Within DFT (r2SCAN), SrMo2O6 (P21/m) is found to have a volume of 14.5 Å³/atom. Fe3N3H2 (Cmcm) was studied in DFT (r2SCAN), where its volume equals 9.8 Å³/atom. monoclinic Ga2Sn2O3 (gallium tin oxide) (C2/m) was studied in r²SCAN+rVV10, where its volume equals 15.3 Å³/atom. Within DFT (r2SCAN), Ga4Si (C2/m) is found to have a volume of 19.7 Å³/atom. rhombohedral La4NiMn3O12 (lanthanum nickel manganese oxide) (R-3) was studied in r²SCANh, where its volume equals 11.7 Å³/atom. cubic FrK2As (francium potassium arsenide) (Fm-3m) was studied in DFT-PBEsol, where its volume equals 35.7 Å³/atom. Within r²SCAN+U, triclinic Cu3NiO5 (copper nickel oxide) (P-1) is found to have a volume of 10.6 Å³/atom. Experiment gives SnO2 (P42/mnm) a volume of 11.92 Å³/atom (diffraction). Within r²SCAN+rVV10, columbite-type SnO2 (no spin) is found to have a volume of 11.8 Å³/atom. Within r²SCAN+rVV10, GaNbWS5 (P63mc) is found to have a volume of 18.8 Å³/atom. monoclinic Y2Mg3As2P2 (Pm) was studied in r²SCAN+rVV10, where its volume equals 23.2 Å³/atom. Within DFT (r2SCAN), Au6AlSi (P-1) is found to have a volume of 18.1 Å³/atom. In experiments on Bi2Se3 (R-3m), the volume is 28.38 Å³/atom (diffraction). monoclinic Bi2Se3 (bismuth selenide) (C2/m) was studied in r²SCAN+D4, where its volume equals 30.1 Å³/atom. trigonal Cu5InTe4 (copper indium telluride) (P3m1) was studied in r²SCAN+rVV10, where its volume equals 23.3 Å³/atom. triclinic CoSc2ZrO6 (cobalt scandium zirconium oxide) (P-1) was studied in r²SCAN+U, where its volume equals 11.8 Å³/atom. TiTa3C (Pm) was studied in DFT (r2SCAN), where its volume equals 15.4 Å³/atom. monoclinic YScMnNiIr (P21/m) was studied in DFT (r2SCAN), where its volume equals 18.2 Å³/atom. Within r²SCAN+U, monoclinic Mg9V7O16 (magnesium vanadium oxide) (C2/m) is found to have a volume of 9.6 Å³/atom. In the lab, V3O5 (C2/c) shows a volume of 10.17 Å³/atom (diffraction). V3O5 (Cmcm) was studied in r²SCAN+U, where its volume equals 11.2 Å³/atom. orthorhombic Mg3O2(TeO3) (Cmc21) was studied in r²SCAN+rVV10, where its volume equals 12.2 Å³/atom. NaBaMnTaO6 (F-43m) was studied in hybrid DFT (HSE06), where its volume equals 11.8 Å³/atom. Within r²SCAN+rVV10, monoclinic Mn3ZrS5 (manganese zirconium sulfide) (P2/c) is found to have a volume of 19.1 Å³/atom. CuZnO2 (C2/m) was studied in r²SCAN+U, where its volume equals 9.9 Å³/atom. Within r²SCAN+rVV10, orthorhombic RbAuIn2 intermetallic (Cmcm) is found to have a volume of 29.6 Å³/atom. La4CoC3 (Pm-3m) was studied in DFT (r2SCAN), where its volume equals 20.6 Å³/atom. monoclinic Al2MoTe4 (aluminum molybdenum telluride) (C2/m) was studied in r²SCAN+rVV10, where its volume equals 31.5 Å³/atom. Within r²SCAN+rVV10, orthorhombic Ba2Sr2BiSbTe (P212121) is found to have a volume of 38.7 Å³/atom. Within DFT (r2SCAN), monoclinic Ru4B (ruthenium boride) (Cm) is found to have a volume of 12.2 Å³/atom. Tl2RaGeTe4 (P-421c) was studied in DFT (r2SCAN), where its volume equals 36.8 Å³/atom. trigonal Rh2Sn6Ge (rhodium tin germanide) (P-3m1) was studied in DFT (r2SCAN), where its volume equals 24.4 Å³/atom. Within r²SCAN+U, monoclinic NaLaFeTcO6 (P21/m) is found to have a volume of 11.8 Å³/atom. VSiF7 (C2/c) was studied in r²SCAN+U, where its volume equals 12.6 Å³/atom. Within r²SCAN+rVV10, triclinic GaCrGeS5 (P1) is found to have a volume of 20.8 Å³/atom.